Computed values

DFT-PBEsol gives Ir a volume of 14.1 Å³ per atom. Experimentally, it has a volume of 14.15 Å³/atom (diffraction).
DFT-PBEsol gives HfTiO4 [I-4m2] a volume of 12.7 Å³ per atom.
PET-MAD-S 1.6+D3(BJ) (machine-learned potential) predicts that tetragonal Ba₂O₆TiZr [P4/mmm] has a volume of 13.6 Å³ per atom.
PET-OMat-S (machine-learned potential) gives InGaBAl3P6 [Cm] a volume of 20.0 Å³ per atom.
DFT-r2SCAN predicts that monoclinic GeHfSi₃Ti [C2] has a volume of 15.5 Å³ per atom.
MACE-MPA-0 (machine-learned potential) predicts that ullmannite-type NiSbSe has a volume of 18.9 Å³ per atom. Measurements on it find a volume of 18.79 Å³/atom (diffraction).
DFT-PBEsol gives trigonal AlGaP₂ [P3m1] a volume of 20.3 Å³ per atom.
DFT-PBEsol gives trigonal AlGa₇N₈ [P3m1] a volume of 11.2 Å³ per atom.